Simulation summary

tetragonal As2O3 (space group P-42_1c) by HSE06 => calculated energy band gap 4.30 eV; vs measured: As2O3 (monoclinic, P21/c): band gap = 4.0 eV
B2Al2PAs3 (space group Cm) by LAK => calculated energy band gap 1.03 eV
rhombohedral Ga5N2P3 (space group R3m) by LDA => calculated energy band gap 0.00 eV
monoclinic In2AgNaS2Te2 (space group C2) by DD-RSH-CAM => calculated energy band gap 2.08 eV
antiperovskite Sr3NSb (space group Pm-3m), (001) plane strained biaxially by -3% by HSE12s => calculated energy band gap 0.70 eV; vs measured: unstrained Sr3NSb (Pm-3m): band gap = 1.15 eV (powder, diffuse reflectance)
cubic ordered Cd0.75Zn0.25O (space group P-43m), (110) in-plane biaxial strain of +1%, no out-of-plane cell relaxation by HISS => calculated energy band gap 2.01 eV; vs measured: unstrained Cd0.75Zn0.25O (alloy, Fm-3m): optical gap = 2.8 eV
hexagonal SiC (space group P-6m2), at a pressure of 3 GPa by r²SCAN0 => calculated energy band gap 3.08 eV; vs measured: SiC (3C) at ambient pressure: band gap = 2.3 eV (indirect; same value listed for 0 K and room temperature)
TiCoPtCu (space group F-43m) by HSE06 => calculated energy band gap 0.00 eV